rock-salt ScN in Fm-3m by PBEsol => ν_VRH 0.190, aggregate compressional wave velocity V_P 9.980 km/s, polycrystalline transverse sound velocity 6.174 km/s, Θ_D (elastic) 908.0 K; vs experiment: Debye temperature = 721 K
cubic diamond (carbon) by rev-vdW-DF2 => ν_VRH 0.069, empirical Vickers hardness estimate 78.33 GPa, aggregate compressional wave velocity V_P 17.93 km/s, polycrystalline transverse sound velocity 12.19 km/s, Θ_D (elastic) 2214 K; vs experiment: Poisson's ratio = 0.07 (diamond, indenter), Knoop hardness = 7000 kgf/mm² (diamond, 298 K), longitudinal speed of sound = 18.3 km/s (diamond, average longitudinal velocity), transverse speed of sound = 12300 m/s, or 12.3 km/s (diamond), Debye temperature = 2230 K (compiled low-temperature limit)
MgTe in F-43m by PBE+SOC => ν_VRH 0.333, aggregate compressional wave velocity V_P 3.821 km/s, polycrystalline transverse sound velocity 1.914 km/s, Θ_D (elastic) 195.3 K
NbN in Fm-3m by PBE+SOC => ν_VRH 0.328, aggregate compressional wave velocity V_P 7.549 km/s, polycrystalline transverse sound velocity 3.820 km/s, Θ_D (elastic) 576.7 K; vs experiment: Poisson's ratio = 0.26 (sound velocity), Debye temperature = 363 K (calorimetric, heat capacity); NbN (hexagonal epsilon-NbN, P63/mmc): longitudinal speed of sound = 8.77 km/s (ceramic, 300 K, ultrasonic interferometry), transverse speed of sound = 4.91 km/s (ceramic, 300 K, ultrasonic interferometry)
cubic lead monoselenide (PbSe) in Fm3̄m, on the lattice of PbS by r2SCAN => ν_VRH 0.306, aggregate compressional wave velocity V_P 3.826 km/s, polycrystalline transverse sound velocity 2.024 km/s, Θ_D (elastic) 226.1 K; vs experiment: unstrained PbSe (Fm-3m): Poisson's ratio = 0.28, longitudinal speed of sound = 3.2 km/s (300 K, ultrasonic pulse-echo), transverse speed of sound = 1750 m/s, or 1.75 km/s (300 K, ultrasonic pulse-echo); unstrained PbSe (cubic, Fm-3m): Debye temperature = 138 K (single crystal)
cubic PbAg in Pm3̄m by vdW-DF-C09 => ν_VRH 0.423
rock-salt indium monoantimonide in Fm3̄m by PBEsol => ν_VRH 0.387; vs experiment: InSb (F-43m): Poisson's ratio = 0.298 (isotropic average of measured elastic constants)
cubic aluminium nitride in F4̄3m by PBEsol => ν_VRH 0.253, empirical Vickers hardness estimate 17.97 GPa, aggregate compressional wave velocity V_P 10.54 km/s, polycrystalline transverse sound velocity 6.059 km/s, Θ_D (elastic) 915.0 K; vs experiment: AlN (P63mc): longitudinal speed of sound = 11.27 km/s, transverse speed of sound = 6360 m/s, Debye temperature = 1150 K (298 K); AlN (hexagonal, P63mc): Vickers hardness = 1200 kgf/mm²; AlN (wurtzite, P63mc): Poisson's ratio = 0.239
cubic dimagnesium silicide by r2SCAN => ν_VRH 0.161, aggregate compressional wave velocity V_P 7.962 km/s, polycrystalline transverse sound velocity 5.063 km/s, Θ_D (elastic) 598.6 K; vs experiment: Poisson's ratio = 0.18, Debye temperature = 578 K (from elastic constants, from measured elastic constants)
B2 rhodium aluminide by PBEsol => ν_VRH 0.297, aggregate compressional wave velocity V_P 6.493 km/s, polycrystalline transverse sound velocity 3.492 km/s, Θ_D (elastic) 491.9 K
half-Heusler SnPdZr by MS2 => ν_VRH 0.294, aggregate compressional wave velocity V_P 5.109 km/s, polycrystalline transverse sound velocity 2.760 km/s, Θ_D (elastic) 332.0 K
gahnite (zinc aluminate) by PBEsol => ν_VRH 0.281, aggregate compressional wave velocity V_P 8.602 km/s, polycrystalline transverse sound velocity 4.749 km/s, Θ_D (elastic) 745.0 K
B2 caesium auride by LDA => ν_VRH 0.313, aggregate compressional wave velocity V_P 2.007 km/s, polycrystalline transverse sound velocity 1.048 km/s, Θ_D (elastic) 109.0 K; vs experiment: Debye temperature = 72 K (CsCl type, from Moessbauer data, at 1 bar, Au-197 Moessbauer)
alpha-elemental tin by r2SCAN => ν_VRH 0.252, empirical Vickers hardness estimate 3.825 GPa, aggregate compressional wave velocity V_P 3.704 km/s, polycrystalline transverse sound velocity 2.132 km/s, Θ_D (elastic) 214.7 K; vs experiment: Debye temperature = 210 K (gray, calorimetric, low-temperature limit); Sn (I41/amd): Vickers hardness = 5 kgf/mm² (typical value), longitudinal speed of sound = 3.43 km/s, transverse speed of sound = 1594 m/s (293 K); Sn (beta (white tin), I41/amd): Poisson's ratio = 0.33
LaGaO3 in Pm-3m by optB88-vdW => ν_VRH 0.250, aggregate compressional wave velocity V_P 6.777 km/s, polycrystalline transverse sound velocity 3.913 km/s, Θ_D (elastic) 563.9 K
vacancy-ordered double perovskite Rb2SeBr6 in Fm-3m by PBE => ν_VRH 0.277, aggregate compressional wave velocity V_P 2.061 km/s, polycrystalline transverse sound velocity 1.145 km/s, Θ_D (elastic) 115.5 K
cubic Laves phase yttrium dialuminide by r2SCAN => ν_VRH 0.191, aggregate compressional wave velocity V_P 6.661 km/s, polycrystalline transverse sound velocity 4.115 km/s, Θ_D (elastic) 496.2 K; vs experiment: Debye temperature = 289 K (MgCu2 type, from Bloch-Grüneisen fit to resistivity, Bloch-Grüneisen resistivity fit)
cubic SnTi₃ in Pm3̄m by WC => ν_VRH 0.371
cubic K₈SeO₃ in Pm3̄m by PBE => ν_VRH 0.366
zinc-blende gallium monophosphide by PBEsol => ν_VRH 0.245, empirical Vickers hardness estimate 7.997 GPa, aggregate compressional wave velocity V_P 6.141 km/s, polycrystalline transverse sound velocity 3.567 km/s, Θ_D (elastic) 433.5 K; vs experiment: Poisson's ratio = 0.31 (single crystal), Vickers hardness = 9.4 GPa (50 g load), longitudinal speed of sound = 6.33 km/s, transverse speed of sound = 3.75 km/s, Debye temperature = 436 K (calorimetric, low-temperature limit)
cubic boron nitride by PBEsol+D3(BJ) => ν_VRH 0.123, empirical Vickers hardness estimate 59.74 GPa, aggregate compressional wave velocity V_P 16.10 km/s, polycrystalline transverse sound velocity 10.56 km/s, Θ_D (elastic) 1916 K; vs experiment: Poisson's ratio = 0.15 (cubic), Knoop hardness = 4700 kgf/mm² (cubic, HK 50), longitudinal speed of sound = 16365 m/s (cubic, polycrystal, sintered single-phase compact), transverse speed of sound = 11200 m/s (zinc blende, orientational average, inelastic X-ray scattering), Debye temperature = 1700 K (zincblende)
cubic Ti₂ScKO₆ in Fm3̄m by PBE => ν_VRH 0.269, aggregate compressional wave velocity V_P 8.840 km/s, polycrystalline transverse sound velocity 4.969 km/s, Θ_D (elastic) 726.8 K
Tl2WCl6 in Fm-3m by PBEsol => ν_VRH 0.316, aggregate compressional wave velocity V_P 2.460 km/s, polycrystalline transverse sound velocity 1.276 km/s, Θ_D (elastic) 145.3 K
NaBaTiBiO6 in F-43m by PBE => ν_VRH 0.288, aggregate compressional wave velocity V_P 5.964 km/s, polycrystalline transverse sound velocity 3.253 km/s, Θ_D (elastic) 451.7 K
cubic AlLa₃P in Pm3̄m by PBE => ν_VRH 0.254, aggregate compressional wave velocity V_P 4.363 km/s, polycrystalline transverse sound velocity 2.504 km/s, Θ_D (elastic) 253.5 K
diamond cubic elemental silicon by PBEsol => ν_VRH 0.230, empirical Vickers hardness estimate 9.304 GPa, aggregate compressional wave velocity V_P 8.702 km/s, polycrystalline transverse sound velocity 5.150 km/s, Θ_D (elastic) 624.9 K; vs experiment: Poisson's ratio = 0.279, microindentation hardness = 1150 kgf/mm², longitudinal speed of sound = 8.43 km/s (approximate, anisotropic), transverse speed of sound = 5.39 km/s (single crystal), Debye temperature = 650 K (diamond, 0 K)
NaCl-type baria by r2SCAN => ν_VRH 0.275, aggregate compressional wave velocity V_P 4.675 km/s, polycrystalline transverse sound velocity 2.604 km/s, Θ_D (elastic) 309.2 K; vs experiment: Poisson's ratio = 0.282 (rock salt, 280 K, adiabatic, Hill average of single-crystal constants, ultrasonic pulse), longitudinal speed of sound = 4.528 km/s (rock salt, 296 K, adiabatic, Hill average of single-crystal constants, ultrasonic pulse), transverse speed of sound = 2.473 km/s (rock salt, 280 K, adiabatic, Hill average of single-crystal constants, ultrasonic pulse), Debye temperature = 297 K (rock salt, 296 K, from elastic constants, Hill average of single-crystal constants)
HfC in Fm-3m, on the lattice of TaC by optB88-vdW => ν_VRH 0.233, aggregate compressional wave velocity V_P 7.009 km/s, polycrystalline transverse sound velocity 4.138 km/s, Θ_D (elastic) 610.8 K; vs experiment: unstrained HfC (Fm-3m): Poisson's ratio = 0.166 (polycrystal, 95% dense, 298 K); unstrained HfC (NaCl type, Fm-3m): Debye temperature = 552 K (from elastic constants)
zinc-blende aluminum monophosphide in F4̄3m by PBEsol => ν_VRH 0.275, empirical Vickers hardness estimate 6.946 GPa, aggregate compressional wave velocity V_P 7.934 km/s, polycrystalline transverse sound velocity 4.420 km/s, Θ_D (elastic) 536.0 K; vs experiment: Knoop hardness = 500 kgf/mm² (zincblende, 300 K), Debye temperature = 687 K (300 K)
TaMo3C4 in Pm-3m, on the lattice of TaTi3C4 by r2SCAN => ν_VRH 0.278, aggregate compressional wave velocity V_P 7.764 km/s, polycrystalline transverse sound velocity 4.305 km/s, Θ_D (elastic) 653.4 K
cubic Ga₃Y in Pm3̄m by PBEsol => ν_VRH 0.257, aggregate compressional wave velocity V_P 4.498 km/s, polycrystalline transverse sound velocity 2.573 km/s, Θ_D (elastic) 321.1 K
zinc-blende aluminium arsenide by optB88-vdW => ν_VRH 0.242, empirical Vickers hardness estimate 6.303 GPa, aggregate compressional wave velocity V_P 5.842 km/s, polycrystalline transverse sound velocity 3.407 km/s, Θ_D (elastic) 392.6 K; vs experiment: Poisson's ratio = 0.3 (zincblende), microindentation hardness = 5 GPa (sphalerite, 50 g load), longitudinal speed of sound = 5.7 km/s (approximate, derived from GaAs/AlAs superlattice line frequencies with elastic model, along growth axis, Raman folded acoustic phonons), Debye temperature = 417 K (cubic, 300 K)